First-principles data

Y4Cu6MnS10 (space group P-1) was studied in r2SCAN shifted to the HSE06 gap, where its zero-frequency electronic refractive index equals 2.81, its electronic dielectric constant equals 7.89, its n at 589 nm equals 3.09, its long-wavelength birefringence equals 0.091, its refractive-index anisotropy at 589 nm equals 0.134 and its direct absorption edge (α = 1 μm⁻¹) equals 2.58 eV.
Ho2Cu(SO4)2(TeO3)2 (space group P-1) was studied in r2SCAN shifted to the HSE06 gap, where its zero-frequency electronic refractive index equals 1.78, its electronic dielectric constant equals 3.15, its n at 589 nm equals 1.79, its long-wavelength birefringence equals 0.086, its refractive-index anisotropy at 589 nm equals 0.094 and its reciprocal dispersive power equals 57.
Within r2SCAN shifted to the HSE06 gap + spin-orbit coupling, Rb2TlCl3 (space group Immm) is found to have a zero-frequency electronic refractive index of 1.73, an electronic dielectric constant of 3.00, a n at 589 nm of 1.77, a long-wavelength birefringence of 0.026, a refractive-index anisotropy at 589 nm of 0.036 and a reciprocal dispersive power of 24.
Within r2SCAN shifted to the HSE06 gap, Bi2O2Se (space group I4/mmm) is found to have a zero-frequency electronic refractive index of 3.19, an electronic dielectric constant of 10.2, a n at 589 nm of 3.83, a long-wavelength birefringence of 0.327, a refractive-index anisotropy at 589 nm of 0.773 and a direct absorption edge (α = 1 μm⁻¹) of 2.15 eV. Experiment gives it an electronic permittivity of 13.3 (single crystal, in the basal plane, infrared reflectivity fit).
Bi4O5F2 (space group P-1) was studied in r2SCAN shifted to the HSE06 gap, where its zero-frequency electronic refractive index equals 2.15, its electronic dielectric constant equals 4.61, its n at 589 nm equals 2.23, its long-wavelength birefringence equals 0.168, its refractive-index anisotropy at 589 nm equals 0.183 and its reciprocal dispersive power equals 19.
AgIn(SeO4)2 (space group R-3) was studied in r2SCAN shifted to the HSE06 gap, where its zero-frequency electronic refractive index equals 1.83, its electronic dielectric constant equals 3.35, its n at 589 nm equals 1.86, its long-wavelength birefringence equals 0.012, its refractive-index anisotropy at 589 nm equals 0.012 and its reciprocal dispersive power equals 42.
AlSb (space group P42/mnm) was studied in r2SCAN+rVV10 shifted to the HSE06 gap, where its zero-frequency electronic refractive index equals 3.08, its electronic dielectric constant equals 9.47, its n at 589 nm equals 3.60, its long-wavelength birefringence equals 0.090, its refractive-index anisotropy at 589 nm equals 0.242 and its direct absorption edge (α = 1 μm⁻¹) equals 2.18 eV. Experimentally, AlSb (F-43m) has a refractive index of 3.2 (optical region). Experimentally, AlSb (cubic, F-43m) has an electronic permittivity of 10.24.
Within r2SCAN shifted to the HSE06 gap, Sr2B2O5 (space group Immm) is found to have a zero-frequency electronic refractive index of 1.57, an electronic dielectric constant of 2.48, a n at 589 nm of 1.59, a long-wavelength birefringence of 0.063, a refractive-index anisotropy at 589 nm of 0.066 and a reciprocal dispersive power of 60.
Within r2SCAN+rVV10 shifted to the HSE06 gap, Rb2DyYTe4 (space group P2/m) is found to have a zero-frequency electronic refractive index of 2.47, an electronic dielectric constant of 6.08, a n at 589 nm of 2.75, a long-wavelength birefringence of 0.146, a refractive-index anisotropy at 589 nm of 0.264 and a direct absorption edge (α = 1 μm⁻¹) of 2.89 eV.
C18H30CdN4O6S2 (space group P-1) was studied in r2SCAN+rVV10 shifted to the HSE06 gap, where its zero-frequency electronic refractive index equals 1.70, its electronic dielectric constant equals 2.90, its n at 589 nm equals 1.74, its long-wavelength birefringence equals 0.214, its refractive-index anisotropy at 589 nm equals 0.248 and its reciprocal dispersive power equals 27.
Within r2SCAN+rVV10 shifted to the HSE06 gap, Tl2Tm2PaS6 (space group C2/m) is found to have a zero-frequency electronic refractive index of 2.34, an electronic dielectric constant of 5.50, a n at 589 nm of 2.66, a long-wavelength birefringence of 0.049, a refractive-index anisotropy at 589 nm of 0.319 and a direct absorption edge (α = 1 μm⁻¹) of 2.06 eV.
PbC2O4·2H2O (space group Pnma) was studied in r2SCAN+rVV10 shifted to the HSE06 gap, where its zero-frequency electronic refractive index equals 1.75, its electronic dielectric constant equals 3.05, its n at 589 nm equals 1.78, its long-wavelength birefringence equals 0.024, its refractive-index anisotropy at 589 nm equals 0.029 and its reciprocal dispersive power equals 35.
Within r2SCAN+rVV10 shifted to the HSE06 gap, CsRbSnSe2S (space group C2/m) is found to have a zero-frequency electronic refractive index of 2.04, an electronic dielectric constant of 4.17, a n at 589 nm of 2.15, a long-wavelength birefringence of 0.179, a refractive-index anisotropy at 589 nm of 0.222 and a reciprocal dispersive power of 13.
KBi2SbO6 (space group R3) was studied in r2SCAN shifted to the HSE06 gap + spin-orbit coupling, where its zero-frequency electronic refractive index equals 2.26, its electronic dielectric constant equals 5.11, its n at 589 nm equals 2.40, its long-wavelength birefringence equals 0.072, its refractive-index anisotropy at 589 nm equals 0.094 and its reciprocal dispersive power equals 11.
Rb3MgCd2Cl9 (space group P-3m1) was studied in r2SCAN+rVV10 shifted to the HSE06 gap, where its zero-frequency electronic refractive index equals 1.73, its electronic dielectric constant equals 2.98, its n at 589 nm equals 1.75, its long-wavelength birefringence equals 0.000, its refractive-index anisotropy at 589 nm equals 0.001 and its reciprocal dispersive power equals 38.
Fr3ThF7 (space group Cm) was studied in r2SCAN shifted to the HSE06 gap + spin-orbit coupling, where its zero-frequency electronic refractive index equals 1.50, its electronic dielectric constant equals 2.26, its n at 589 nm equals 1.51, its long-wavelength birefringence equals 0.009, its refractive-index anisotropy at 589 nm equals 0.009 and its reciprocal dispersive power equals 74.
Within r2SCAN+U shifted to the HSE06 gap, K2Co(SeO4)2·2H2O (space group P-1) is found to have a zero-frequency electronic refractive index of 1.65, an electronic dielectric constant of 2.72, a n at 589 nm of 1.67, a long-wavelength birefringence of 0.038, a refractive-index anisotropy at 589 nm of 0.041 and a reciprocal dispersive power of 49.
SrAl2S4 (space group I422) was studied in r2SCAN shifted to the HSE06 gap, where its zero-frequency electronic refractive index equals 2.08, its electronic dielectric constant equals 4.34, its n at 589 nm equals 2.14, its long-wavelength birefringence equals 0.060, its refractive-index anisotropy at 589 nm equals 0.066 and its reciprocal dispersive power equals 26.
Within r2SCAN+rVV10 shifted to the HSE06 gap, CsTlPbBr6 (space group P312) is found to have a zero-frequency electronic refractive index of 1.93, an electronic dielectric constant of 3.71, a n at 589 nm of 2.03, a long-wavelength birefringence of 0.027, a refractive-index anisotropy at 589 nm of 0.044 and a direct absorption edge (α = 1 μm⁻¹) of 2.49 eV.
Within r2SCAN+rVV10 shifted to the HSE06 gap, CuTaPS5 (space group P-1) is found to have a zero-frequency electronic refractive index of 2.67, an electronic dielectric constant of 7.12, a n at 589 nm of 2.93, a long-wavelength birefringence of 0.208, a refractive-index anisotropy at 589 nm of 0.417 and a direct absorption edge (α = 1 μm⁻¹) of 1.48 eV.
Ba2CaRe2N6 (space group C2/m) was studied in r2SCAN shifted to the HSE06 gap, where its zero-frequency electronic refractive index equals 2.31, its electronic dielectric constant equals 5.32, its n at 589 nm equals 2.42, its long-wavelength birefringence equals 0.291, its refractive-index anisotropy at 589 nm equals 0.319 and its reciprocal dispersive power equals 14.
Within r2SCAN shifted to the HSE06 gap, γ-Si3N4 (space group Fd-3m) is found to have a zero-frequency electronic refractive index of 2.16, an electronic dielectric constant of 4.65, a n at 589 nm of 2.19, a reciprocal dispersive power of 58, a direct absorption edge (α = 1 μm⁻¹) of 5.89 eV and a calculated E_onset − Eg of 1.14 eV. Experimentally, Si3N4 (P63/m) has an electronic permittivity of 4. Experimentally, Si3N4 (phase not stated) has a refractive index of 2.1 (single crystal, 298 K, bulk crystalline).
Within r2SCAN+rVV10 shifted to the HSE06 gap, GeOF2 (space group Pnna) is found to have a zero-frequency electronic refractive index of 1.50, an electronic dielectric constant of 2.26, a n at 589 nm of 1.51, a long-wavelength birefringence of 0.020, a refractive-index anisotropy at 589 nm of 0.021 and a reciprocal dispersive power of 66.
SrAl2As2 (space group P63/mmc) was studied in r2SCAN shifted to the HSE06 gap, where its zero-frequency electronic refractive index equals 3.10, its electronic dielectric constant equals 9.64, its n at 589 nm equals 3.69, its long-wavelength birefringence equals 0.068, its refractive-index anisotropy at 589 nm equals 0.299 and its direct absorption edge (α = 1 μm⁻¹) equals 1.66 eV.
Ca2PbCdCl8 (space group P2/m) was studied in r2SCAN+rVV10 shifted to the HSE06 gap, where its zero-frequency electronic refractive index equals 1.82, its electronic dielectric constant equals 3.31, its n at 589 nm equals 1.86, its long-wavelength birefringence equals 0.051, its refractive-index anisotropy at 589 nm equals 0.055 and its reciprocal dispersive power equals 31.
Cs3Pb2CuF9 (space group C2/m) was studied in r2SCAN shifted to the HSE06 gap, where its zero-frequency electronic refractive index equals 1.63, its electronic dielectric constant equals 2.65, its n at 589 nm equals 1.65, its long-wavelength birefringence equals 0.013, its refractive-index anisotropy at 589 nm equals 0.017 and its reciprocal dispersive power equals 42.
Within r2SCAN+rVV10 shifted to the HSE06 gap, C7H9N3O4 (space group P-1) is found to have a zero-frequency electronic refractive index of 1.87, an electronic dielectric constant of 3.49, a n at 589 nm of 2.01, a long-wavelength birefringence of 0.678, a refractive-index anisotropy at 589 nm of 0.945 and a direct absorption edge (α = 1 μm⁻¹) of 3.02 eV.
Cs2PoI6 (space group Fm-3m) was studied in r2SCAN+rVV10 shifted to the HSE06 gap, where its zero-frequency electronic refractive index equals 2.38, its electronic dielectric constant equals 5.66, its n at 589 nm equals 2.74, its direct absorption edge (α = 1 μm⁻¹) equals 2.48 eV, its calculated E_onset − Eg equals 0.30 eV and its direct absorption edge (α = 10 μm⁻¹) equals 2.63 eV.
CaSnSe2 (space group P4/nmm) was studied in r2SCAN+rVV10 shifted to the HSE06 gap, where its zero-frequency electronic refractive index equals 4.01, its electronic dielectric constant equals 16.1, its n at 589 nm equals 4.35, its long-wavelength birefringence equals 1.413, its refractive-index anisotropy at 589 nm equals 1.395 and its direct absorption edge (α = 1 μm⁻¹) equals 0.64 eV.
vaterite CaCO3 (space group C2/c) was studied in r2SCAN shifted to the HSE06 gap, where its zero-frequency electronic refractive index equals 1.61, its electronic dielectric constant equals 2.60, its n at 589 nm equals 1.63, its long-wavelength birefringence equals 0.099, its refractive-index anisotropy at 589 nm equals 0.103 and its reciprocal dispersive power equals 64. Experiment gives CaCO3 (R-3c) a refractive index of 1.63 (powder, filler pigment) and an electronic permittivity of 2.63 (in the basal plane, infrared reflectance). Experiment gives CaCO3 (calcite, R-3c) a size of the birefringence of 0.172 (optically negative).
Within r2SCAN shifted to the HSE06 gap, GdNiBi (space group F-43m) is found to have a zero-frequency electronic refractive index of 4.20, an electronic dielectric constant of 17.7, a n at 589 nm of 4.71, a direct absorption edge (α = 1 μm⁻¹) of 1.23 eV, a calculated E_onset − Eg of 0.87 eV and a direct absorption edge (α = 10 μm⁻¹) of 1.49 eV.
Fr4US5 (space group I4) was studied in r2SCAN shifted to the HSE06 gap + spin-orbit coupling, where its zero-frequency electronic refractive index equals 2.11, its electronic dielectric constant equals 4.44, its n at 589 nm equals 2.37, its long-wavelength birefringence equals 0.124, its refractive-index anisotropy at 589 nm equals 0.224 and its direct absorption edge (α = 1 μm⁻¹) equals 2.09 eV.